Simulation summary

Q: What does PBEsol give for Pt2Mo-type VNi2 (Immm) (+1% uniaxial strain along [100])?
A: The volume is 11.0 A^3/atom.
In the lab, unstrained VNi2 (Immm) shows a volume of 11.57 Å³/atom (diffraction).

Q: What does PBE give for wurtzite InAs (P63mc) (-3% biaxial strain in the (0001) plane) (remark: without LO-TO splitting)?
A: The maximum zone-center phonon frequency (no LO-TO splitting) is 216 cm^-1.
Experimentally, InAs (P63mc) has a highest zone-centre phonon of 217.2 cm⁻¹ (nanostructure, 78 K, Raman scattering).

Q: What does PET-OMAD-S (machine-learned potential) give for ordered In₀.₅Ga₀.₅Te (I4/mcm) (remark: without LO-TO splitting)?
A: The maximum zone-center phonon frequency (no LO-TO splitting) is 212 cm^-1.

Task: estimate the PBEsol result for HfZrVN₃ (Imm2) (+2% biaxial strain in the (001) plane).
Answer: cell length a 3.179 Å, b 4.521 Å, lattice parameter c 9.177 Å, mass per unit volume 9.132 g/cm^3, nearest-neighbor distance averaged over all atoms 2.182 Å and shortest N–X distance (X in the first shell) 2.169 Å